When GaAl2N3 (I-4m2) (at 6 GPa) is calculated with HSE06, the theoretical bandgap is 4.50 eV. In the lab, GaAl2N3 (alloy, P63mc) shows a band gap of 4.87 eV (film, optical transmittance and reflectance).